Computed values

| Formula | Space group | System | measured | Method | Remark | Result |
|---|---|---|---|---|---|---|
| CrIn<sub>2</sub>ScS<sub>6</sub> | R3 | Sc<sub>In</sub><sup>0</sup> defect (site 1 of 2), 40-atom cell | - | PBEsol+DMFT | - | max. long-lived d moment (PM state) 3.106 μB; instantaneous d-shell moment (maximum over sites) 3.312 μB |
| CoPt2 | I4/mmm | (110) surface, 7.6 Å film | - | r2SCAN meta-GGA | - | near-Fermi-level density of states (DOS, window half-width ≈ 0.2 eV) 0.921 states/eV per atom; spin polarization ratio near the Fermi energy -44.00 %; maximum local spin moment 2.299 μB |
| Ga<sub>2</sub>Cu<sub>2</sub>ZrY(11-20) surface | P-6m2 | 4.2 Å film | - | DFT (PBEsol) | - | work function Φ 4.10 eV |
| GaCu<sub>3</sub>Ti<sub>2</sub> | P2/m | - | - | HSE06 hybrid DFT | - | magnetic moment 0.55 Bohr magnetons per atom |
| Mn<sub>5</sub>VNb<sub>4</sub>(110) surface | P4/mmm | 4.2 Å film | - | WC | doubtful | work function Φ 4.43 eV |
| BaSi<sub>2</sub> | P4<sub>3</sub>32 | - | BaSi2 (P-3m1): volume 25.20 Å³/atom (diffraction) | r2SCAN meta-GGA | - | volume per atom 25.5 Å3/atom |
| HgGeF<sub>6</sub> | R-3 | Li<sub>i</sub><sup>0</sup> defect, 32-atom cell, from the pure elements | - | r²SCAN-L | doubtful: it includes the strain energy of another functional's geometry | energy of formation -3.02 eV |
| CuAgLa<sub>2</sub> | Pmc2<sub>1</sub> | - | - | HSE06 hybrid DFT | doubtful: it includes the strain energy of another functional's geometry | ΔH<sub>f</sub> -0.22 eV per atom |